DFT results

[PET-OMAD-S (machine-learned potential)] ordered Mg₀.₅Zn₀.₅Se (Pmn2₁) (remark: doubtful: it relaxed to a cell whose proportions differ from the given one's by over 8%): arithmetic mean of the Voigt and Reuss shear moduli = 17.18 GPa, Young's modulus (Voigt–Reuss–Hill average) = 45.45 GPa, Voigt-Reuss-Hill Poisson ratio ν_VRH = 0.323, polycrystalline longitudinal elastic wave velocity vl = 3.744 km s⁻¹, transverse acoustic velocity vT in polycrystalline form = 1.916 km s⁻¹, elastic Debye temperature θD = 228.2 K
[DD-PBE0+SOC] Ba₂In₂O₅ (Ima2): computed min. direct gap = 2.821 eV; vs experimental value: optical gap 2.94 eV (at an unstated temperature, by diffuse reflectance spectroscopy, on a polycrystal)
[DFT-PBEsol] cubic double perovskite Sr₂AlTaO₆: mean clamped-ion dielectric constant = 4.386, long-wavelength index of refraction (isotropic average) = 2.094, refractive index difference ne − no = 0.000
[GFN1-xTB (tight binding)] ordered Ga₀.₂₅Al₀.₇₅Sb₀.₂₅As₀.₇₅ (R3m), -1.2% uniaxial strain along [1-100]: mean atomic volume = 23.1 A^3/atom